First-principles data

PBE+U run on NiCr2O4 (nickel chromite) (space group I41/amd, tetragonal) finished: highest magnetic moment on any atom = 2.48 μB, magnetic polarization J = 0.62 T, energy of the lowest non-ferromagnetic order relative to the ferromagnetic state = -42 meV per magnetic atom; vs expt.: net moment 0.0429 μB/atom; NiCr2O4 (Fddd): ordered moment 1.83 μB (for Ni, 2 K, neutron powder diffraction)
r²SCAN+U run on NiRuO3(OH) (space group Pm, monoclinic) finished: atomic volume = 10.7 Å^3/atom